monoclinic TiPdSr2O6 (C2/m) / HSE / computed least direct gap 2.37 eV
NaSbTe2 (C2/c) / HSE / computed least direct gap 0.77 eV; vs expt.: NaSbTe2 (alloy, Fm-3m): band gap = 0.47 eV
orthorhombic tungsten oxytribromide (Immm) / HSE / computed least direct gap 1.28 eV
monoclinic ScCuSeS (C2/m) / HSE / computed least direct gap 1.77 eV
rhombohedral ordered Ba0.5Sr0.5O (R-3m) / HSE / computed least direct gap 4.00 eV / density 5.59 g/cm³ / energy above competing phases 23 meV/atom
wurtz-stannite GaCd2AgSe4 (Pmn2_1) / HSE06+D3 / computed least direct gap 1.60 eV / density 5.76 g/cm³ / energy above competing phases 1 meV/atom; vs expt.: band gap = 1.7 eV (293 K, optical absorption edge); GaCd2AgSe4 (orthorhombic wurtzite superstructure): density = 5.763 g/cm³ (calculated from lattice parameters)
rhombohedral YNaTe2 (R-3m) / HSE / computed least direct gap 2.98 eV / density 4.81 g/cm³ / energy above competing phases -96 meV/atom
tetragonal InCsBr2Cl (I4/mmm) / HSE / computed least direct gap 2.11 eV
hexagonal ordered InTe0.5Se0.5 (P-6m2) / HSE / computed least direct gap 0.70 eV
trigonal SnAg2Br6 (P-31m) / r2SCAN+rVV10 / computed least direct gap 1.34 eV
LiSrSb (Pnma) / HSE06+D3 / computed least direct gap 1.06 eV / density 4.73 g/cm³ / energy above competing phases -107 meV/atom
monoclinic SnLi2Se3 (Cc) / HSE / computed least direct gap 2.17 eV